Calculated properties

According to DFT (r2SCAN), Cu2CdGeTe2S2 [C2, No. 5] has a mean Bader charge on copper atoms of 0.40 e, a mean Bader charge on cadmium atoms of 0.76 e, a mean Bader charge on germanium atoms of 0.85 e, a mean Bader charge on tellurium atoms of -0.37 e and a mean Bader charge on sulfur atoms of -0.84 e.
At the DFT (r2SCAN) level, Tb2InGe2 [P4/mbm, No. 127] shows an atomic volume of 23 Å³ per atom. When it is measured, the volume is 22.50 Å³/atom (120 K, diffraction).
According to r2SCAN shifted to the HSE06 gap, elpasolite K2NaYF6 has a direct absorption onset at α = 10 μm⁻¹ of 9.61 eV, an α at 589 nm (direct transitions only) of 0.00 per μm and a theoretical maximum power conversion efficiency of a 0.5 μm thick solar cell from direct absorption of 0.0 %.
At the DFT (r2SCAN) level, La12InSi5 [Immm, No. 71] shows a ρ × λ (worst axis) of 58.4 ×10⁻¹⁶ Ω m² and a spin polarisation of the current of -16 %.
According to DFT (r2SCAN), La2CoRu2 [Immm, No. 71] has an imaginary part of the dielectric constant due to interband transitions at 0.5 eV of 55, an imaginary part of the dielectric constant due to interband transitions at 0.75 eV of 42, an imaginary part of the dielectric constant due to interband transitions at 1 eV of 33, an imaginary part of the dielectric constant due to interband transitions at 1.25 eV of 32, an imaginary part of the dielectric constant due to interband transitions at 1.5 eV of 30 and an imaginary part of the dielectric constant due to interband transitions at 2 eV of 25.
According to r2SCAN+rVV10, K3Ce3HfS8 [R-3m, No. 166] has a depth of the other spin channel's band edge below the valence band maximum of 0.03 eV and a CBM offset between the two spin channels of 0.04 eV.
According to DFT (r2SCAN), LaPt4B [P6/mmm, No. 191] has a PDOS(E_F) of lanthanum 5d orbitals per eV per atom of La of 0.37, a PDOS(E_F) of lanthanum 4f orbitals per eV per atom of La of 0.047, a PDOS(E_F) of platinum 5d orbitals per eV per atom of Pt of 0.17 and a PDOS(E_F) of boron 2p orbitals per eV per atom of B of 0.18.
At the r2SCAN+rVV10 level, CsZnPuTe3 [Cmcm] shows a conduction-band effective mass of 4.50 m0.
According to r2SCAN+rVV10, Fr2PCl7 [Fm-3m, No. 225] has an E_above_hull of 25 meV/atom, a mass density of 4.16 g/cm^3 and a ΔE_f with SOC of -1.395 eV/atom.
At the r2SCAN+U level, Mg2CrV3O8 [R-3, No. 148] shows a mean Bader charge on magnesium atoms of 1.75 e, a mean Bader charge on chromium atoms of 1.85 e, a mean Bader charge on vanadium atoms of 1.93 e and a mean Bader charge on oxygen atoms of -1.39 e.
At the DFT (r2SCAN) level, ZrTaSb [I4/mmm, No. 139] shows an elastic stiffness constant C11 of 165 GPa, an elastic stiffness constant C12 of 139 GPa, an elastic stiffness constant C13 of 98.2 GPa, an elastic stiffness constant C33 of 274 GPa, an elastic stiffness constant C44 of 41.1 GPa and an elastic stiffness constant C66 of 133 GPa.
According to r2SCAN+rVV10, Y2Se [P-3m1] has a density of states at the Fermi level of 0.56 per eV per atom.
According to DFT (r2SCAN), Ag3Zn12Al [P4/mmm, No. 123] has an imaginary part of the dielectric constant due to interband transitions at 3 eV of 8.2 and an imaginary part of the dielectric constant due to interband transitions at 5 eV of 2.1.
According to r2SCAN + SOC, Ga2GeO5 [Cmcm, No. 63] has a SOC-corrected r2SCAN band gap of 3.45 eV.
According to hybrid DFT (HSE06), Co3Ga [Fm-3m, No. 225] has a calculated energy gap of 0.0 eV.
According to DFT (r2SCAN), Ag4AuZn10 [C2/m, No. 12] has an Ag 4d electron count per atom (filled states) of 9.9, a mean energy of the filled silver 4d states measured from the Fermi level of -5.34 eV, an Au 5d electron count per atom (filled states) of 9.8, a mean energy of the filled gold 5d states measured from the Fermi level of -5.06 eV, a Zn 3d electron count per atom (filled states) of 10 and a mean energy of the filled zinc 3d states measured from the Fermi level of -7.63 eV.